Simulation summary

Crystal	Space group	Method	Result	experimental value
arsenopyrite-type FeSbS	-	r²SCAN	volume 16.4 Å^3/atom	volume = 16.59 Å³/atom (diffraction)
alpha-calcium fluoride	-	HSE06	calculated minimum direct band gap 9.80 eV	smallest direct gap = 11.7 eV (fluorite, single crystal, Γ15-Γ1 interband transition, above exciton peak, reflection spectra)
Sb4 Se3 Te3	R3m, no. 160	r2SCAN+rVV10	calculated energy gap 0.26 eV	Sb2Se1.5Te1.5 (alloy): optical gap = 0.09 eV (optical properties)
Cl1 F8 O1 Sb1	Pna2₁, no. 33	r2SCAN+rVV10	mass density 3.46 g/cm^3; decomposition energy (negative if stable) -25 meV per atom; cohesive energy of the solid 2.95 eV atom⁻¹	-